DFT results

With r²SCAN+D3(BJ), we obtain for a substitutional Ge impurity at the N site (next to 1 C) in CuC2N3 (Cmcm) (1/24 substitution) a unit-cell parameter a of 3.393 Å, a b lattice parameter of 6.009 Å, a c lattice constant of 15.77 Å, a mean nearest-neighbor distance dNN of the dopant site of 1.782 Å and a per-atom volume change ΔV/V0 of 4.335 %.

With r2SCAN, we obtain for a substitutional Ca impurity at the Ba site in BaNiO3 (P6_3mc) (1/6 substitution) (remark: doubtful) a ΔE_sub of 0.79 eV.

With HISS, we obtain for a neutral N interstitial in Ti5Si3O (P63/mcm) (36-atom cell) a near-Fermi-level density of states (DOS, window half-width ≈ 0.4 eV) of 0.320 states/eV per atom.

With EV93, we obtain for a thin (001)-oriented layer of MgZr (slab thickness ca. 10 Å, Miller indices {100} in the underlying cubic lattice, Cd substitution at the outermost Mg positions) a near-Fermi-level density of states (DOS, window half-width ≈ 0.2 eV) of 1.185 states/eV per atom.

Calculations on a substitutional S impurity at the C site (site 4 of 4) in ordered TiTa0.75Nb0.25C2 (P-1) (1/16 substitution) with PBEsol yield a ΔE_sub of 0.56 eV.

With PBEsol, we obtain for a thin (001)-oriented layer of NbV6Mo2 (~9 Å thick, indexed on the ordered crystal's axes, outermost V replaced by Ti) a mean nearest-neighbour distance of 2.573 Å, a thickness between the outermost atoms of 7.648 Å and a minimum distance d_min from a substitution site to any atom in the rest of the slab of 2.550 Å.

With HSE06, we obtain for the (010) facet of double perovskite Y2CoMnO6 (8.3 Å thin film) an electron work function of 5.39 eV.

Calculations on a substitutional N impurity at the O site (next to 2 Ge and 1 Ti) in TiGeO4 (Pmc2_1) (1/16 substitution) with LDA (remark: doubtful: it includes the strain energy of another functional's geometry) yield a ΔE_sub of 5.09 eV.

With r²SCAN+SOC, we obtain for La3Ir2PtSn3 (P-62m) (remark: doubtful: it includes the strain energy of another functional's geometry) a formation energy per atom of -0.94 eV per atom.

Calculations on the (100) facet of RhPt2Zn (I4/mmm) (5.8 Å thin film) with optPBE-vdW yield an electron work function of 5.36 eV.

Calculations on Zn6S5Se (Pm) with HSE06 yield a unit-cell parameter a of 6.700 Å, a b lattice parameter of 3.868 Å and a c lattice constant of 9.476 Å.

Calculations on a substitutional Rh impurity at the Fe site (site 1 of 2) in 6H-BaFeO3 (1/6 substitution) with PBEsol yield a ΔE_sub of 2.00 eV.

Calculations on the (110) facet of Nb2Ti3C5 (C2/m) (8.7 Å thin film) with r²SCAN+D3(BJ)-ATM yield a γ_surf of 3.95 J/m².

With r²SCAN+SOC, we obtain for the (11-20) facet of Na2CdSTe (P3m1) (6.8 Å thin film) an E_vac − E_VBM of 4.89 eV.

With HSE06, we obtain for the (110) surface of CoPt2Cu (P4/mmm) (7.6 Å film) (remark: doubtful: the cells may be in different spin or electronic states, so their differences needn't come from the stated change) a near-Fermi-level density of states (DOS, window half-width ≈ 0.2 eV) of 0.317 states/eV per atom, a spin polarisation in the vicinity of the Fermi level of -18.48 % and a maximum atom-resolved spin moment of 2.538 μ_B.

With r²SCAN+D3(BJ), we obtain for neutral antisite Al on the Se sublattice (site 2 of 2) in CaAl2Se4 (Cccm) (supercell size: 28 atoms) a total magnetization of the cell of 1 μ_B and a maximum atom-resolved spin moment of 0.218 μ_B.

Calculations on ordered Zr0.5Ti0.5PtSi (Pmc2_1) with LDA (VWN) yield a near-Fermi-level density of states (DOS, window half-width ≈ 0.4 eV) of 0.394 states/eV per atom.

Calculations on Cs2Cu3SnF12 (R-3m) with rMS-RPBEl (remark: not the ground state) yield a maximum atom-resolved spin moment of 0.781 μ_B. When Cs2Cu3SnF12 (monoclinic low-temperature phase, P21/c) is measured, the ordered moment is 0.52 μB (for Cu, 10 K, neutron powder diffraction).

With r2SCAN, we obtain for Y2PdAuAl4 (Pm) a unit-cell parameter a of 4.358 Å, a b lattice parameter of 6.833 Å, a c lattice constant of 5.572 Å, a ρ of 6.404 g/cc, a mean nearest-neighbour distance of 2.683 Å and an average bond length from Pd to its 9 closest atoms of 2.768 Å.

With HSE06, we obtain for FeCo3 (P-3m1) a near-Fermi-level density of states (DOS, window half-width ≈ 0.2 eV) of 0.299 states/eV per atom, a spin polarisation in the vicinity of the Fermi level of -36.70 % and a maximum atom-resolved spin moment of 2.955 μ_B.

With PBEsol, we obtain for the (10-10) facet of TaAs (P6_3/mmc) (8.7 Å thin film) a γ_surf of 1.76 J/m².

With r2SCAN, we obtain for a neutral native Ni interstitial in Hf6NiSe2 (P31m) (supercell size: 27 atoms) a largest atomic shift in the host crystal of 0.407 Å.

Calculations on an atomically thin sheet of La2SnI2 (P-3m1) (3L) with rVV10 yield a cleavage energy of 0.26 J/m².

Calculations on Mg3CdTi4N8 (P1) with HSE06 yield an atomic volume of 12.7 A^3/atom.

Calculations on the (11-20) facet of Co5Pd3 (P3m1) (6.5 Å thin film) with r2SCAN yield a net magnetic moment μ of 1.35 μ_B/atom.

With HSE06, we obtain for Zr5AgSn3 (P6_3/mcm) a formation energy per atom of -0.57 eV per atom.

With HSE06, we obtain for the (0001) facet of Cs2CeCl6 (P-3m1) (18.0 Å thin film) an E_vac − E_CBM of 4.46 eV.

With r2SCAN, we obtain for the (100) facet of CaRuAsF (P4/nmm) (12.1 Å thin film) an electron work function of 3.82 eV.

With PBEsol, we obtain for a substitutional Ga impurity at the B site in Sc2Rh5ZnB2 (P4/mbm) (1/8 substitution) a near-Fermi-level density of states (DOS, window half-width ≈ 0.4 eV) of 0.375 states/eV per atom.

Calculations on the (10-10) surface of BaIrGa2 (R-3m) (12.3 Å film) with HSE06 (remark: doubtful: it includes the strain energy of another functional's geometry) yield a γ_surf of 1.09 J/m².

Calculations on a substitutional Mn impurity at the Pb site in galena (PbS) (Fm-3m) (1/16 substitution) with r2SCAN yield a unit-cell parameter a of 5.941 Å, a mean dopant–neighbour distance over the 6 closest atoms of 2.784 Å and a per-atom volume change ΔV/V0 of -1.616 %.

With r2SCAN, we obtain for a substitutional Bi impurity at the Nb site in cubic double perovskite Sr2AlNbO6 (1/4 substitution) a ΔE_sub of 8.27 eV.